Simulation summary

ZrIrSn (P-62m) / r2SCAN+rVV10 / free-carrier plasma frequency along the direction where it is highest 4.79 eV / largest minus smallest principal plasma frequency 3.96 eV
chalcopyrite ZnGeP2 (I-42d) / r2SCAN+rVV10 / volume per atom 19.7 Å³ per atom; vs experimental value: volume 20.05 Å³/atom (diffraction)
LaBe2Ga2 (I4/mmm) / r2SCAN / electron-phonon resistivity at 300 K 17.7 micro-ohm cm
thallium tin oxide (Tl4Sn3O8) (P-3m1) / r2SCAN / calculated VBM–CBM gap 2.51 eV
sodium zinc arsenide (NaZnAs) (Pnma) / r2SCAN+rVV10 / ρ_calc 4.77 g/cm³ / energy relative to competing phases -102 meV atom⁻¹ / cohesive energy 2.49 eV per atom
lithium magnesium cadmium antimonide (Li3MgCd2Sb3) (Imm2) / r2SCAN / effective hole mass m_h* along the direction of largest mass 0.45 m₀ / hole DOS mass 0.92 m₀ / splitting between the top two valence bands at the VBM 0.02 eV / smallest separation ΔE_min to the next band for near-edge hole states 0.00 eV
Hg2GeSe4 (I-4) / r2SCAN+rVV10 / effective hole mass m_h* along the direction of largest mass 0.68 m₀ / hole DOS mass 1.61 m₀ / splitting between the top two valence bands at the VBM 0.00 eV / smallest separation ΔE_min to the next band for near-edge hole states 0.00 eV
bismuth sulfide (Bi2S3) (R-3m), temperature: 300, bands: hse06, carriers: electrons, doping: 19 / strained cells' levels (r2SCAN, without spin-orbit coupling) / deformation potential Ξ of the conduction band 4.3 eV
potassium gold sulfide (KAuS2) (P4/mbm) / r2SCAN+rVV10 / ρ_calc 5.19 g/cm³ / energy relative to competing phases -35 meV atom⁻¹ / cohesive energy 3.41 eV per atom
calcium tin antimonide (Ca2Sn5Sb) (P4/mmm), compare: mixture / RPBE / V_RPBE 28.39 Å³ per atom / ΔE_f (RPBE) -0.343 eV per atom
thorium iridium silicide (ThIrSi) (P6_3/mmc) / PBEsol / formation energy per atom -0.99 eV per atom
Li2Al3O4N (R-3m) / r2SCAN / calculated VBM–CBM gap 5.78 eV
sodium selenide (Na2Se3) (Cmc2_1) / r2SCAN+rVV10 / net magnetic moment μ 0.00 μB/atom
ThPtHg2 (F-43m) / r2SCAN / formation energy per atom -0.54 eV per atom
lanthanum rhenium germanide (LaRe4Ge2) (Cmmm) / r2SCAN, at 300 K with vibrations / vibrationally corrected r²SCAN volume at 300 K 18.28 Å³ per atom
Cd2SbP2Br (C2/c) / r2SCAN+rVV10 / net magnetic moment μ 0.00 μB/atom
intermetallic Zr2NbTc3 (P-3m1) / r2SCAN+rVV10 / solar absorptance of a flat surface 39 % / plasmonic FOM (−Re ε/Im ε) at 633 nm 0.00 / R(633 nm) 52 % / luminous transmittance in daylight (10 nm film) 15 % / variation of reflectance R with polarisation at 633 nm 2 points / imaginary part of the interband dielectric function averaged over 800–2500 nm 20.1
YbHCl (P4/nmm) / r2SCAN / volume per atom 16.2 Å³ per atom
HgGaBSe4 (Pc) / r2SCAN+rVV10 / calculated direct band gap 1.65 eV
sodium gold telluride (NaAuTe) (Pmma) / HSE06 / calculated VBM–CBM gap 0.09 eV
lithium strontium antimonide (LiSrSb) (Pnma) / r2SCAN with spin-orbit coupling / split-off energy Δ_0 at the VBM in r²SCAN 0.620 eV / r2SCAN spin splitting at the valence band maximum 0.000 meV / Rashba spin-orbit coupling strength at the top of the valence band in r2SCAN 0.00 eV Å / CBM spin splitting (r2SCAN) 0.000 meV / r2SCAN Rashba coefficient α_R at the CBM 0.00 eV Å
potassium tantalum sulfide (KTa3S6) (P-62m) / r2SCAN / spectral width of the transparent region above the lowest plasmon frequency 1.34 eV / hyperbolic window width ΔE 0.75 eV / C* value in CIELAB colour space 8 / L* 54 / colour coordinate a* 2 / b* color value (+ yellow, − blue) -8
HfNI (Pmmn), start: r²SCAN / G₀W₀@r2SCAN / minimum over k of E_c(k) − E_v(k) in r2SCAN-based G0W0 3.29 eV / E_g,dir − E_g (G0W0 on r2SCAN) 0.00 eV
NaHg2O2I (P6_222) / r2SCAN / calculated VBM–CBM gap 1.86 eV
cesium copper zinc sulfide (CsCuZnS2) (I-4m2) / r2SCAN+rVV10 / formation energy per atom -0.94 eV per atom
potassium indium aluminum fluoride (K2In2Al3F13) (C2/m) / DD-r2SCANH with spin-orbit coupling / difference between the lowest direct and fundamental band gaps (E_dir − E_g) in DD-r2SCANH 0.09 eV
intermetallic Nb5Pt3 (Pmn2_1) / r2SCAN / volume per atom 16.9 Å³ per atom
Pd3PbSnS2 (R-3m) / r2SCAN / ρ_calc 8.25 g/cm³ / cohesive energy 3.94 eV per atom / DOS(E_F) 0.249 per eV per atom
epsilon-Cu3Sb / r2SCAN / formation energy per atom 0.10 eV per atom; vs experimental value: Cu3Sb (phase not stated): formation enthalpy -2.5 kcal/mol (298 K)
PbHg2F6 (P-3m1) / r2SCAN / volume per atom 15.2 Å³ per atom
barium niobium oxide (BaNb2O6) (P4) / r2SCAN / ρ_calc 5.47 g/cm³ / energy relative to competing phases 21 meV atom⁻¹ / cohesive energy 6.65 eV per atom; vs experimental value: BaNb2O6 (orthorhombic): density 5.44 g/cm³ (298 K)
BeICl (Immm), temperature: 300, bands: hse06, carriers: holes, doping: 19 / r2SCAN's bands fitted to HSE06's (with spin-orbit coupling) / input bandgap (HSE06+SOC) 5.22 eV